First-principles data

Compound & Symmetry & Case & Theory & Remark & Result & experiment \\
\hline
UCo5Si3 & P4/mmm & +0.75% biaxial strain in the (001) plane & HSE06 & - & calculated band gap 0.00 eV & - \\
Al6Cu2CoIr & P3m1, #156 & shear strain of +4.5% between the [0001] and [1-100] directions & LDA & - & density of states within about 0.2 eV of the Fermi level 0.258 states/eV per atom & - \\
PbCo2Fe & Fm-3m, #225 & using the FeCo2Ga cell parameters & HSE06 & - & density of states within about 0.2 eV of the Fermi level 0.104 states/eV per atom; spin polarisation near the Fermi level 99.98 %; shear modulus (Hill average) 112.2 GPa; Young's modulus (Hill average) 301.2 GPa; elastic constant C11 413.9 GPa; elastic constant C12 270.8 GPa & - \\
ordered Ta1.5Nb1.5Pt & Pmm2, #25 & - & PET-OMat-S (machine-learned potential) & - & bulk modulus 200 GPa & - \\
Pb2Ir3Co3Ca4 & R-3m, #166 & biaxial ε∥ = +1%, (0001) plane & r²SCAN & - & net moment 0.39 μB/atom & - \\
Pd3In2 & P-3m1 & - & PET-OMat-S (machine-learned potential) & - & lowest optical phonon at the zone centre (negative if imaginary) 70.10 cm⁻¹ & - \\
SnCd3Se4 & Cmmm & - & r²SCAN & - & density of states within about 0.4 eV of the Fermi level 0.138 states/eV per atom; energy relative to the I4/mmm order -0.652 meV/atom & - \\
Sn4MgS5 & I4/m, #87 & - & PBEsol & doubtful: the cell is unstable against strain in DFT & elastic constant C44 6.99 GPa; Poisson's ratio (Hill average) 0.327 & - \\
AlCo3Mo2 & P63/mmc, #194 & - & r²SCAN & - & energy of formation -0.04 eV/atom & - \\
Nb2Ta & Cmmm, #65 & - & SevenNet-l3i5 (machine-learned potential) & - & volume 18.3 Å³/atom & - \\
Fe4STe3 & P4mm & +4.5% biaxial strain in the (001) plane, other dimensions held & PBEsol+DMFT & - & calculated band gap 0.00 eV & - \\
PdHf2Cr & Fm-3m, #225 & - & PET-OMat-S (machine-learned potential) & - & bulk modulus 152 GPa & - \\
Mn3P & Cmcm, #63 & -2.4% uniaxial deformation along [010] & PBEsol & - & lattice constant a 3.477 Å; lattice constant b 14.47 Å; lattice constant c 3.483 Å; density 7.420 g/cm³; mean distance to the nearest neighbour 2.236 Å; shortest distance from Mn to its first shell of neighbours 2.185 Å & unstrained Mn3P (I-4): density = 6.7 g/cm³ \\
D019 SnTi3 & P63/mmc, #194 & biaxial ε∥ = +1%, (0001) plane & TASK & doubtful: the average over energy may be far from the value at the Fermi level itself, and can even change the other way & density of states within about 0.2 eV of the Fermi level 0.957 states/eV per atom & - \\
TiBiO3 & R-3c, #167 & - & PET-OMat-S (machine-learned potential) & - & lowest optical phonon at the zone centre (negative if imaginary) 34.59 cm⁻¹ & - \\
TiGeO4 & I-4, #82 & using the SiGeO4 cell parameters & r²SCAN & - & median energy of the optical transitions 8.233 eV & - \\
InCaF6 & Fm-3m, #225 & biaxial ε∥ = -1.5%, (001) plane & PBEsol & doubtful: the average over energy may be far from the value at the Fermi level itself, and can even change the other way & density of states within about 0.2 eV of the Fermi level 1.709 states/eV per atom & - \\
CdNiMg2 & Fm-3m, #225 & - & HSE12s & - & bulk modulus 67 GPa & - \\
ε-indium monoselenide & - & +3.6% uniaxial deformation along [11-20] & evGW0@r2SCAN & - & calculated band gap 1.14 eV & unstrained InSe (P-6m2): band gap = 1.31 eV (4 K, near-band-edge photoluminescence peak) \\
AlPt2Pd2 & I4/mmm, #139 & +2% uniaxial deformation along [100] & MS-PBEl & - & density of states within about 0.2 eV of the Fermi level 1.000 states/eV per atom & - \\
ordered Sn0.5Ge0.25Si0.25P & I-4, #82 & - & HSE06 & doubtful: it includes the strain energy of another functional's geometry & energy of formation 0.14 eV/atom & - \\
Sn3VS2Se6 & P3m1, #156 & - & r2SCAN+rVV10 & - & net moment 0.08 μB/atom & - \\
C14H24Si2 & C2/m, #12 & - & LDA & - & volume 8.8 Å³/atom & volume = 10.27 Å³/atom (173 K, diffraction) \\
iron(II) pyrophosphate (Fe2P2O7) & P21/c, #14 & - & r²SCAN & - & volume 11.0 Å³/atom & volume = 10.37 Å³/atom (296 K, diffraction) \\